DFT results

## LiCuSc2O2Se2 (P-4m2), temperature: 600, bands: hse06, doping: 21
Boltzmann transport at a constant relaxation time (r2SCAN's bands fitted to HSE06's, without spin-orbit coupling) results
Seebeck coefficient at 600 K and a hole concentration of 10²¹ cm⁻³ in the constant relaxation time approximation: 149 uV/K
inertial (conductivity) effective mass at 10²¹ holes/cm³ and 600 K: 0.76 m_e
p-type Fermi surface complexity factor N_v*K* (10²¹ cm⁻³, 600 K): 7.9
maximum p-type power factor at 600 K (τ = 10 fs): 83.6 μW/(cm K²)
p-type PF_max (best axis, 600 K, τ = 10 fs): 125.4 μW/(cm K²)
peak σS² along the most favourable axis relative to σS² along the least favourable axis at equal p-type doping (600 K): 46.7

## Y4Mg3Ag10 (Cmce)
DFT-r2SCAN results
modulus of rigidity: 29 GPa
elastic modulus: 76 GPa

## SrTa2O6 (Pnma)
DFT-r2SCAN results
volume: 13.2 A^3/atom
expt.: volume 13.12 Å³/atom (diffraction)

## MgZnSi2N4 (P21), (20-1) face
DFT-r2SCAN results
surface formation energy: 2.25 J m⁻²

## CuBe2O3 (P42/mmc)
r2SCAN+U results
calculated smallest direct gap: 1.91 eV

## Na16In4GeTe12 (I23)
r2SCAN with the gap of HSE06, with independent particles results
imaginary refractive index k of the film at 248 nm: 1.70
n_film(248 nm): 2.57

## NiCu3Be4 (Im-3m)
DFT-r2SCAN results
ρ_calc: 6.34 g/cm3
cohesion energy: 4.13 eV per atom
electronic density of states at the Fermi level N(E_F): 0.322 per eV per atom

## PdAs2Te2 (R-3m)
rev-vdW-DF2 results
ΔE_f: -0.17 eV per atom

## In3HfO6 (R-3), (11-20) surface
DFT-r2SCAN results
WF: 3.87 eV

## Ca2Al3Zr14N19 (P3m1)
DFT-r2SCAN results
ρ_calc: 6.16 g/cm3
energy relative to the most stable decomposition products: 35 meV atom⁻¹
cohesion energy: 6.71 eV per atom
electronic density of states at the Fermi level N(E_F): 0.24 per eV per atom

## Cs2SnO3 (cesium stannate) (C2/m)
DFT-r2SCAN results
volume: 24.5 A^3/atom

## Rb2Tl2HgMn5Te8 (Pba2)
DFT-HSE06 results
calculated VBM–CBM gap: 1.89 eV

## YPb3 (Pm-3m), (331) face
DFT-r2SCAN results
surface formation energy: 0.48 J m⁻²

## Zn5Be3Te8 (P-4), (001) face
DFT-r2SCAN results
surface formation energy: 0.53 J m⁻²

## Na2NiTiO4 (P2/m), (111) face
DFT-r2SCAN results
E_vac − E_VBM: 4.20 eV

## Si2AsP (P-6m2), temperature: 300
r2SCAN+rVV10 results
lattice thermal conductivity along the most conductive direction at 300 K (dispersion-corrected r2SCAN): 105.8 W m⁻¹ K⁻¹
isotopically pure average lattice thermal conductivity at 300 K (r2SCAN, BTE): 73.04 W m⁻¹ K⁻¹
fractional four-phonon contribution to the inverse lifetime of heat-carrying phonons at 300 K from Boltzmann transport theory at the r2SCAN level: 11.0 %
phonon mean free path at which the normalized cumulative κ_L reaches 0.5 (BTE with r2SCAN, T = 300 K): 206.2 nm
lattice thermal conductivity κ_a at 300 K from r2SCAN BTE calculations: 105.82 W m⁻¹ K⁻¹
κ_L along b at 300 K (r2SCAN, phonon BTE): 105.82 W m⁻¹ K⁻¹

## La2YSi6N11 (P4bm)
DFT-r2SCAN results
bulk modulus: 156 GPa

## Ni2B (dinickel boride) (Fm-3m), (100) face, no spin
DFT-r2SCAN results
WF: 5.44 eV

## PbAuF5 (C2/c)
r2SCAN+rVV10 results
modulus of rigidity: 10 GPa
elastic modulus: 26 GPa

## Gd2SiB (Amm2)
DFT-r2SCAN results
calculated VBM–CBM gap: 0.00 eV

## Bi2O2(TeO3) (P1)
r2SCAN+rVV10 results
remark: without LO-TO splitting
highest Γ-point phonon frequency: 769 cm^-1
expt.: Bi2O2(TeO3) (Aem2): highest zone-centre phonon 762 cm⁻¹ (nanostructure, 20 nm, Raman)

## CuGaSi2As4 (I-4), temperature: 300
DFT-r2SCAN results
κ_L along the highest-κ direction at 300 K (r2SCAN, BTE): 28.09 W m⁻¹ K⁻¹
isotopically pure average lattice thermal conductivity at 300 K (r2SCAN, BTE): 27.83 W m⁻¹ K⁻¹
fractional four-phonon contribution to the inverse lifetime of heat-carrying phonons at 300 K from Boltzmann transport theory at the r2SCAN level: 9.9 %
phonon mean free path at which the normalized cumulative κ_L reaches 0.5 (BTE with r2SCAN, T = 300 K): 322.4 nm
lattice thermal conductivity κ_a at 300 K from r2SCAN BTE calculations: 28.09 W m⁻¹ K⁻¹
κ_L along b at 300 K (r2SCAN, phonon BTE): 28.09 W m⁻¹ K⁻¹

## Hg2AsP3 (Pc), temperature: 600, bands: hse06, carriers: holes, doping: 19
AMSET without the carriers' screening of phonons (r2SCAN's bands fitted to HSE06's, with spin-orbit coupling) results
hole mobility at 600 K (AMSET): 33 cm2/V·s
AMSET hole mobility along the second-best axis at 600 K: 27 cm2/V·s
POP share of the total hole scattering rate at 600 K (pure crystal): 93 %
intrinsic hole–polar-phonon scattering rate at 600 K: 86.5 per ps
AMSET carrier mobility at a p-type doping level of 10¹⁹ cm⁻³ and T = 600 K: 29 cm2/V·s
AMSET electrical conductivity at 600 K for a hole concentration of 10¹⁹ cm⁻³: 46 S/cm

## orthorhombic SiS2 (Ibam), (110) surface
r2SCAN+rVV10 results
surface formation energy: 0.11 J m⁻²

## RbHfNOF6 (P3m1)
DFT-HSE06 results
calculated smallest direct gap: 5.23 eV

## NdPdSb2 (P4/nmm), (101) face
DFT-r2SCAN results
surface formation energy: 0.79 J m⁻²

## MgAs2Te2Se2 (R-3m)
r2SCAN+rVV10 results
net magnetic moment μ: 0.00 Bohr magnetons per atom

## Sc4Se3S (P-3m1), (10-12) face
DFT-r2SCAN results
WF: 3.06 eV

## Y3ScO6 (R-3), temperature: 300
Boltzmann equation in PET-MAD, on a structure that the potential relaxed and DFT didn't results
average lattice thermal conductivity at 300 K from the Boltzmann transport equation with a machine-learned potential: 12.20 W m⁻¹ K⁻¹
κ_L along the highest-κ_L direction (BTE, MLIP, 300 K): 12.52 W m⁻¹ K⁻¹
lattice thermal conductivity along the least conductive direction at 300 K (BTE, machine-learned potential): 11.56 W m⁻¹ K⁻¹
κ_ph anisotropy ratio (max/min, 300 K, MLFF + BTE): 1.08
isotropic average of κ_l at 300 K in the absence of isotopic disorder (MLFF-based Boltzmann transport calculation): 12.20 W m⁻¹ K⁻¹
average phonon linewidth-to-frequency ratio at 300 K from the Boltzmann transport equation with a machine-learned interatomic potential: 1.40 %

## skutterudite-type nickel triphosphide
DFT-r2SCAN results
net magnetic moment μ: 0.00 Bohr magnetons per atom

## ScGeSe (P4/nmm)
DFT-PBEsol results
net magnetic moment μ: 0.00 Bohr magnetons per atom

## Rb2Hf3O6(O2) (P-1)
DFT-HSE06 results
calculated VBM–CBM gap: 5.52 eV